First-principles data

With r²SCAN, we obtain for Te substituting for Bi in Cs2Sr2AsBi (P4mm) (1 in 4) a substitutional energy of -0.61 eV.
With r²SCAN, we obtain for the (110) surface of Ba3Ca (P4/mmm) (16.9 Å film) a mean NN distance of 4.111 Å, a vertical distance between the film's topmost and bottommost nuclei of 14.12 Å and a minimum nearest-neighbour distance of 3.966 Å.
Calculations on Sr$_{6}$Hf$_{6}$HO$_{17}$ (I422) with r²SCAN yield a lattice constant a of 5.760 Å and a c lattice constant of 24.78 Å.
With HSE, we obtain for neutral Vac$_\text{Ta}$ (site 2 of 2) in Hf$_{3}$Ta$_{4}$C$_{7}$ (C2/m) (42-atom cell) a density of states N(E) averaged over approximately E$_{F}$ ± 0.4 eV of 0.162 states/eV per atom.
Calculations on neutral Pt$_\text{Ge}$ in PtGeTe (Pca2$_{1}$) (24-atom cell, from the pure elements) with AM05 (remark: doubtful: it includes the strain energy of another functional's geometry) yield a formation energy E$_{f}$ of 2.35 eV.
With SevenNet-0 (machine-learned potential), we obtain for Zr$_{3}$Te(110) surface (P4/mmm) (7.8 Å film) a surface energy σ of 0.91 J m-2.
With MGGAC, we obtain for neutral Al$_\text{In}$ in Sc$_{5}$In$_{2}$AlN$_{8}$ (C222) (48-atom cell) a calculated widest gap in the density of states around E$_{F}$ of 1.708 eV and a calculated electronic gap between occupied and empty levels of 1.708 eV.
With LDA, we obtain for neutral Vac$_\text{Zr}$ in B1 ZrN (32-atom cell) a density of states N(E) averaged over approximately E$_{F}$ ± 0.4 eV of 0.324 states/eV per atom.
With HSE, we obtain for Al$_\text{Co}$ in HfCoSi (Pnma) (12.5% Al) a density of states N(E) averaged over approximately E$_{F}$ ± 0.4 eV of 0.361 states/eV per atom.
Calculations on 3R-AgInO$_{2}$ with OFR2 yield an average electron effective mass of 0.29 m₀.
With HSE, we obtain for Pb$_{4}$SnSSe$_{4}$(010) surface (C2/m) (8.5 Å film) a calculated electronic band gap of 1.45 eV.
With rigid-ion Morse (force field), we obtain for Mg$_{2}$ZrTiO$_{6}$ (P2$_{1}$/c) a V/N of 10.8 A^3/atom.
With LDA, we obtain for a sheet of ordered PtS$_{0.5}$Se$_{1.5}$ (Pm) (1 layer) (remark: doubtful) an ionization energy of 6.09 eV.
Calculations on neutral N$_\text{i}$ in ordered Mg$_{0.5}$Zn$_{0.5}$Pd (I4/mmm) (32-atom cell) with HSEsol yield a density of states N(E) averaged over approximately E$_{F}$ ± 0.4 eV of 0.195 states/eV per atom.
With HSE, we obtain for akimotoite (MgSiO$_{3}$) a calculated widest gap in the density of states around E$_{F}$ of 8.136 eV and a calculated electronic gap between occupied and empty levels of 8.136 eV. When MgSiO3 (enstatite, Pbca) is measured, the band gap is 8.8 eV (300 K, normal-incidence specular reflectance).
With HSE, we obtain for neutral Vac$_\text{F}$ (4-fold site) in Li$_{2}$BF$_{5}$ (I4$_{1}$/amd) (32-atom cell) a calculated widest gap in the density of states around E$_{F}$ of 7.561 eV, a calculated electronic gap between occupied and empty levels of 1.459 eV, a net spin magnetic moment per cell of 1 μ_B and a highest spin moment of any atom of 0.019 μ_B.
Calculations on Sc8Te3S (I4mm) with GGA-PBEsol yield a ρ of 4.539 g cm⁻³, a mean NN distance of 2.817 Å, a lattice constant a of 5.424 Å, a c lattice constant of 19.26 Å, an average distance between S and its 6 nearest neighbours of 2.870 Å and an average distance between Te and its 6 nearest neighbours of 2.952 Å.
Calculations on SrLa$_{4}$(101) surface (I4/mmm) (11.0 Å film) with optB88-vdW yield an E$_{vac}$ − E$_{F}$ of 1.90 eV.
With r2SCAN+D3(BJ), we obtain for neutral H$_\text{i}$ in Lu$_{2}$Te$_{3}$ (Fddd) (40-atom cell, Te-rich) (remark: doubtful: it includes the strain energy of another functional's geometry) a formation energy E$_{f}$ of 1.56 eV.
Calculations on Br$_\text{Se}$ (site 2 of 6) in In$_{5}$Ga$_{3}$Se$_{6}$S$_{2}$ (P3m1) (16.7% Br) with HSE06+D3(BJ) yield a calculated electronic gap between occupied and empty levels of 0.000 eV.
Calculations on In$_\text{Zn}$ (site 2 of 2) in ordered Cd$_{0.25}$Zn$_{0.75}$Se (Pmm2) (1 in 12) with mBEEF (remark: doubtful: it includes the strain energy of another functional's geometry) yield a substitutional energy of 1.47 eV.
Calculations on Sr$_{2}$Pt$_{2}$In (C2/c) with GGA-PBEsol yield a V/N of 24.5 A^3/atom. Experiment gives Sr2Pt2In (C2/c) a volume of 24.86 Å³/atom (diffraction).
Calculations on Bi$_\text{Te}$ in ZrTe$_{2}$S$_{6}$ (C2/m) (1 in 6) with HSE06+D3(BJ) yield a calculated widest gap in the density of states around E$_{F}$ of 1.417 eV and a calculated electronic gap between occupied and empty levels of 0.000 eV.
With HISS, we obtain for the (010) surface of YAsS (Pnma) (7.5 Å film) a calculated electronic band gap of 1.16 eV.
With LDA, we obtain for TaV$_{3}$Ga$_{2}$C$_{2}$ (P3m1) (remark: doubtful: it includes the strain energy of another functional's geometry) an E$_{form}$ of -0.57 eV per atom.
With r2SCAN+SOC, we obtain for a neutral Ru-on-Cu antisite (site 3 of 3) in RuCu3Zn4 (P4/mmm) (32-atom cell) a density of states N(E) averaged over approximately E$_{F}$ ± 0.4 eV of 0.368 states/eV per atom.
Calculations on Sn$_{4}$Ge$_{6}$S$_{2}$TeSe$_{7}$ (Pm) with GGA-PBEsol yield a mixing enthalpy with respect to R3m Sn$_{2}$Ge$_{3}$SSe$_{4}$ and R3m Sn$_{2}$Ge$_{3}$STe$_{4}$ of 3.884 meV per atom.
Calculations on Sb$_\text{Al}$ (6-fold site) in Cu$_{2}$Al$_{3}$ (P$\bar{3}$m1) (1 in 18) with GGA-PBEsol yield a density of states N(E) averaged over approximately E$_{F}$ ± 0.4 eV of 0.277 states/eV per atom.
With LDA, we obtain for LaSc$_{2}$In$_{3}$ (P4/mmm) a density of states N(E) averaged over approximately E$_{F}$ ± 0.2 eV of 0.678 states/eV per atom.
Calculations on Sn$_\text{Sc}$ in BaScO$_{3}$ (Pm$\bar{3}$m) (1 in 8) with LDA yield a density of states N(E) averaged over approximately E$_{F}$ ± 0.4 eV of 0.914 states/eV per atom.
Calculations on LaRhNiGa$_{2}$(100) surface (P4/nmm) (6.4 Å film) with HSE yield a calculated electronic band gap of 0.00 eV.
With r²SCAN, we obtain for a neutral Ti-on-Nb antisite in TiNbMo6 (P4/mmm) (32-atom cell) a density of states N(E) averaged over approximately E$_{F}$ ± 0.4 eV of 0.664 states/eV per atom.